Computed values

With MACE-MPA-0 (machine-learned potential), we obtain for orthorhombic Ag1 In1 Zn1 Zr1 (space group Cmm2) a cell volume per atom of 19.2 A^3/atom. With DFT (PBEsol), we obtain for rhombohedral F6 Ga1 Tl1 (space group R-3) a cell volume per atom of 13.7 A^3/atom. Calculations on Li6YLuAs4 (space group C2/m) (+2% biaxial strain in the (100) plane) with PET-OMat-S (machine-learned potential) yield a cell volume per atom of 17.9 A^3/atom. With PET-OMat-S+D3(BJ) (machine-learned potential), we obtain for 3R-tungsten disulfide (-0.5% strain applied along the [11-20] axis) a cell volume per atom of 17.6 A^3/atom. As measured, unstrained WS2 (R3m) has a volume of 17.74 Å³/atom (diffraction).